Calculated properties

| crystal | space group | case | method | remark | result | experimental value |
|---|---|---|---|---|---|---|
| SrPbZr2O6 | I-42m | - | MACE-MPA-0 (machine-learned potential) | - | mean atomic volume 14.5 Å^3/atom | - |
| HfSiO4 | P21 | - | PBEsol | - | E_f -3.06 eV/atom | HfSiO4 (I41/amd): formation enthalpy -2050 kJ/mol, or -3.542 eV/atom (powder, 298 K, drop solution calorimetry) |
| Li₂SeO₄ | Cmcm | on the lattice of Li2SO4 | PBE | - | calculated E_gap 3.72 eV | - |
| hcp Mg | P6₃/mmc | - | EAM (force field) | - | G_Hill 15.43 GPa; E_Hill 40.43 GPa; stiffness matrix element C11 56.25 GPa; stiffness matrix element C12 28.77 GPa; stiffness matrix element C13 20.13 GPa; stiffness matrix element C33 69.40 GPa | shear modulus 17.2 GPa (hcp), Young's modulus 45 GPa (soft), C11 59.4 GPa (hcp, single crystal, 300 K), C12 25.6 GPa (single crystal, 298 K, adiabatic, ultrasonic pulse), C13 20.8 GPa (single crystal, 298 K, adiabatic), C33 59.4 GPa (hexagonal, single crystal) |
| B₂NAs | P-4m2 | - | PW91 | - | lowest zone-center optical phonon frequency (negative if imaginary) 320.8 cm⁻¹ | - |
| La2Se3 | R-3m | - | LDA (VWN) | - | calculated E_gap 1.75 eV | La2Se3 (I-43d): band gap 2.3 eV |
| tetragonal TlS | I4/mcm | - | rSCAN | doubtful: it includes the strain energy of another functional's geometry | E_f -0.32 eV/atom | formation enthalpy -52.72 kJ/mol (298 K) |
| Ag₅SnPbO₆ | P312 | - | r2SCAN | - | density of states N(E) averaged over approximately EF ± 0.4 eV 0.116 states/eV per atom | - |
| Zn7S4Se3 | R3m | - | Stillinger-Weber (force field) | - | lowest zone-center optical phonon frequency (negative if imaginary) 34.93 cm⁻¹ | - |
| AgBiPI | Pm | at 1.5 GPa | LDA | doubtful | density of states N(E) averaged over approximately EF ± 0.2 eV 0.279 states/eV per atom | - |
| CrS2 | I-42d | - | LDA | doubtful: the cells may be in different spin or electronic states, so their differences needn't come from the stated change | mean atomic volume 19.7 Å^3/atom | - |
| corundum-type In2O3 | R-3c | - | mBJ | - | calculated E_gap 3.19 eV | optical gap 3.7 eV (corundum (α)) |
| GeSe₂ | Ibam | - | HSE06@PBE | - | calculated E_gap 1.40 eV | GeSe2 (amorphous): optical gap 2.2 eV (optical absorption) |
| CsCl-type TlBr | Pm-3m | - | r2SCAN | - | mean atomic volume 31.9 Å^3/atom | volume 31.52 Å³/atom (diffraction) |
| Sn₃PtS₇Se | R3m | +0.5% uniaxial strain along [0001] | PBEsol | - | calculated E_gap 0.72 eV | - |
| rock-salt TiN | Fm-3m | - | TPSS | - | density of states N(E) averaged over approximately EF ± 0.2 eV 0.416 states/eV per atom; average Fermi velocity 7.170 10⁵ m/s | - |
| ScInN2 | P3m1 | - | revPBE+D3(BJ)-ATM | - | lowest zone-center optical phonon frequency (negative if imaginary) 117.9 cm⁻¹; average high-frequency dielectric constant 6.797 | - |
| Cd₃Mg₄S₄Se₃ | R3m | +2.4% biaxial strain in the (11-20) plane | PBEsol | - | mean atomic volume 25.6 Å^3/atom | - |
| B2 CaTl | - | - | LDA | - | density of states N(E) averaged over approximately EF ± 0.2 eV 0.472 states/eV per atom; average Fermi velocity 8.994 10⁵ m/s | - |
| NiIn₂ | I4/mcm | - | PBEsol | doubtful: it includes the strain energy of another functional's geometry | E_f -0.15 eV/atom | - |
| HgZnGa4S8 | C2 | at 3 GPa | PBE | - | harmonic mean of the directional hole effective masses 0.435 m_e | - |
| Sn₂AsF | Pmn2₁ | - | r2SCAN | - | calculated smallest valence-to-conduction band gap at the same k-point 0.941 eV | - |
| FeMn₂CSn | P4/mmm | +1.5% uniaxial strain along [100] | CHGNet 0.3.0 (machine-learned potential) | - | energy relative to the unstrained structure 1.041 meV/atom; axial stress under uniaxial loading (tensile positive) 1.672 GPa | - |
| W₄S₇Se | P3m1 | +3.6% shear strain between [1-100] and [0001] | LDA | doubtful: the k-points may have missed a band edge, or a crossing of bands | calculated E_gap 0.71 eV | - |
| Ca₃Mg₃Gd₂ | R-3m | -1.2% biaxial strain in the (0001) plane | PET-OMat-S (machine-learned potential) | - | mean atomic volume 31.7 Å^3/atom | - |
| Cs₃Gd₂Cl₆Br₃ | R-3c | - | PBE+U | - | maximum spin magnetic moment on a single atom 6.860 μB | - |
| α-AlF3 | R-3c | at 2 GPa | WC | - | electron effective mass m* 0.58 m_e | - |
| 3R-WS₂ | - | -3.6% biaxial strain in the (0001) plane | GFN1-xTB (tight binding) | - | energy relative to the unstrained structure 35.73 meV/atom; direction-averaged in-plane stress σip (positive for tension) -10.01 GPa | - |
| MgLaAlO4 | I4mm | - | mBJ | doubtful | harmonic mean of the directional hole effective masses 2.268 m_e | - |
| In₄BP₅ | Cm | - | r2SCAN | - | E_f -0.21 eV/atom | - |
| Fe2Co2Pd | I4mm | - | LDA | - | calculated E_gap 0.00 eV | - |
| VNbS₄ | P2/m | - | r2SCAN | doubtful: it includes the strain energy of another functional's geometry | ΔE (vs. Cmmm phase) -46.42 meV/atom | - |